Ba2HMnO9V2 (P21/m) by r2SCAN with spin–orbit coupling => MAE per unit volume 0.067 MJ/m³, magnetic anisotropy ΔE 0.086 meV per magnetic atom, anisotropy field 0.74 T, magnetic hardness parameter √(K/(μ₀M_s²)) 1.28, BH_max limit 10 kJ/m³
Ti5Rh4Pt (P4/mmm) by r2SCAN => principal EFG component V_zz at the Pt site -6.43 ×10²¹ V/m², η_Q(Pt) 0.00
Ba4NPt (C2/m) by r2SCAN+rVV10 => bulk resistivity times mean free path along the axis where the product is largest 285 ×10⁻¹⁶ Ω m²
Bi2HfMgPd2 (I-42d) by r2SCAN => principal EFG component V_zz at the Hf site -1.63 ×10²¹ V/m²
Al7Ir2Mg3 (C2/c) by r2SCAN => principal EFG component V_zz at the Ir site -4.59 ×10²¹ V/m², η_Q(Ir) 0.74, size of the Ir NMR quadrupolar coupling C_Q 90.5 MHz, frequency of the uppermost Ir NQR line 49.2 MHz
X2-Lu2SiO5 (C2/c) by GW (G0W0@r2SCAN) => calculated energy gap 7.1 eV; vs measured: optical gap 6.6 eV (8 K)
Ba2HfS5Zn (Cmc21), hole carriers by r2SCAN with spin–orbit coupling (remark: The undoped crystal's own electrons and holes change the coefficient by 10 μV/K or more up to 10¹⁸ per cm³ at 900 K, and the second set's often at heavier doping and lower temperature too. Those values hang on the gap, and on giving electrons and holes the same relaxation time. r2SCAN usually makes a gap too narrow. HSE06 gives these bands a gap of 1.90 eV) => peak τ-scaled power factor σS²/τ at 600 K 15 ×10¹⁰ W/(m K² s)
MgP2 (Cmce) by HSE06 with spin–orbit coupling => intrinsic a-axis conductivity per unit relaxation time (σ_a/τ) at T = 600 K 8.8e-06 ×10¹⁸ per Ω m s, b-axis electrical conductivity per relaxation time σ/τ of the undoped material at 600 K 1.3e-05 ×10¹⁸ per Ω m s, undoped conductivity σ along lattice vector c divided by scattering time τ at 600 K 7.9e-06 ×10¹⁸ per Ω m s